1. Sc3In2Al2N7 in R-3m, +2% biaxial strain in the (0001) plane, other dimensions held: HSE06 hybrid DFT lowest optical phonon frequency at Γ (imaginary shown as negative) 72.40 1/cm
2. oxygen in P42/mnm: rVV10 (remark: doubtful: two programs disagree under rVV10) lowest optical phonon frequency at Γ (imaginary shown as negative) 27.86 1/cm
3. dinickel orthosilicate spinel, -0.8% (110) biaxial strain: SevenNet-0 (machine-learned potential) lowest optical phonon frequency at Γ (imaginary shown as negative) 117.2 1/cm
4. Mn4 Ta1 Zr1 in F-43m: r2SCAN meta-GGA (remark: doubtful) lowest optical phonon frequency at Γ (imaginary shown as negative) 145.9 1/cm
5. GeO2 in Pna21: r2SCAN meta-GGA lowest optical phonon frequency at Γ (imaginary shown as negative) 87.64 1/cm, average high-frequency dielectric constant 2.687, direction-averaged n(0) 1.639; vs experiment: GeO2 (P42/mnm): electronic permittivity 4.1 (in the basal plane); GeO2 (quartz, P3121): refractive index 1.735
6. S1 Sn1 Te1 in I212121, -1% uniaxial deformation along [100]: SevenNet-l3i5+D3(BJ) (machine-learned potential) (remark: doubtful: it relaxed to a cell whose proportions differ from the given one's by over 8%) lowest optical phonon frequency at Γ (imaginary shown as negative) 18.34 1/cm
7. Br1 H4 I1 Li1 Na1 O2 in Pm, at p = 4 GPa: DFT-LDA lowest optical phonon frequency at Γ (imaginary shown as negative) 77.69 1/cm, average high-frequency dielectric constant 3.340, direction-averaged n(0) 1.827
8. In5GaAs6 in P3m1: r2SCAN meta-GGA lowest optical phonon frequency at Γ (imaginary shown as negative) 29.33 1/cm, average κL at 300 K 16.34 W/mK, κph(300 K) perpendicular to the c axis 17.45 W/mK, lattice thermal conductivity (κxx + κyy + κzz)/3 at 300 K with one isotope per element 16.39 W/mK